Benchmark for C4H6N4 (C2/c)

### Volume
| source | value | notes |
|---|---|---|
| expt. | 8.98 Å³/atom | 153 K, diffraction |
| r2SCAN+rVV10 | 8.42 Å³/atom | calculated |